First-principles data

When SrF2 (Fm-3m) is measured, the bulk modulus is 71.4 GPa (220 K). According to r²SCAN, fluorite-type strontium fluoride has a bulk modulus of 74 GPa.
According to r²SCAN, Fe2Rh3Pd in P4/mmm has a bulk modulus of 218 GPa.
According to r²SCAN, Sc8Hf2N9 in P-1 has a bulk modulus of 200 GPa.
According to r²SCAN+rVV10, Mg₄N₂Se in #227 has a bulk modulus of 93 GPa.
According to r²SCAN, RbNi14Cu7Zn5Te2 in P4mm has a bulk modulus of 103 GPa.
At the r²SCAN level, KTl3Cr2V2Cl10F2 in P1 shows a bulk modulus of 16 GPa.
At the r²SCAN+rVV10 level, AlFe₂N₃ in #156 shows a bulk modulus of 186 GPa.
At the r²SCAN level, HfHg in #129 shows a bulk modulus of 101 GPa.
According to r²SCAN+rVV10, RbSn30MoSe32 in P1 has a bulk modulus of 29 GPa.
According to r²SCAN+rVV10, KO₂Y in #166 has a bulk modulus of 92 GPa.
According to r²SCAN+rVV10, BaSr4O5 in I4/m has a bulk modulus of 92 GPa.
According to r²SCAN, SrLu3Zr8N12 in P2/m has a bulk modulus of 223 GPa.
According to r²SCAN, Ti2AgC in P21/m has a bulk modulus of 144 GPa.
According to r²SCAN, C₃MgTa₂ in #12 has a bulk modulus of 247 GPa.
According to r²SCAN+rVV10, Li3VO4 in I-42m has a bulk modulus of 73 GPa.
According to r²SCAN+rVV10, Tl2Cd7Te10 in C2 has a bulk modulus of 34 GPa.
When CdTe (cubic, F-43m) is measured, the bulk modulus is 42.4 GPa (298 K). According to r²SCAN+rVV10, cadmium telluride (CdTe) in #58 has a bulk modulus of 25 GPa.
According to r²SCAN+U, Ba₂O₁₃Sr₃V₃ in #2 has a bulk modulus of 70 GPa.
According to r²SCAN, Mg2TaIr2 in I4/mmm has a bulk modulus of 96 GPa.
According to r²SCAN, copper aluminum ditelluride (CuAlTe₂) in #115 has a bulk modulus of 57 GPa.
At the r²SCAN level, Ta3Ga7Al2 in C2/m shows a bulk modulus of 145 GPa.
At the r²SCAN level, Gd3Si6N11 in P4bm shows a bulk modulus of 156 GPa.
According to r²SCAN+rVV10, As₃In₄Sb in #11 has a bulk modulus of 27 GPa.
According to r²SCAN+rVV10, CF₅NS₂ in #2 has a bulk modulus of 11 GPa.
At the r²SCAN+rVV10 level, hafnium diantimonide (HfSb₂) in #12 shows a bulk modulus of 86 GPa.
At the r²SCAN level, Hf₆Mo₂Re₆W₃Zn in #166 shows a bulk modulus of 238 GPa.
According to r²SCAN+rVV10, Be₃Se₄Zn in #121 has a bulk modulus of 78 GPa.
According to r²SCAN, Al₈CuO₄₈Y₂₃ in #6 has a bulk modulus of 144 GPa.
In experiments on NaNbO3 (Pbcm), the bulk modulus is 157.5 GPa (298 K). According to r²SCAN, sodium niobate (NaNbO₃) in #9 has a bulk modulus of 46 GPa.
In the lab, CuAlO2 (R-3m) shows a bulk modulus of 200 GPa (high-pressure X-ray diffraction). At the r²SCAN level, β-copper aluminum oxide shows a bulk modulus of 119 GPa.
According to r²SCAN+rVV10, Tl2Ti4O9 in P-1 has a bulk modulus of 72 GPa.
According to r²SCAN, Ti2SnN in P63/mmc has a bulk modulus of 140 GPa.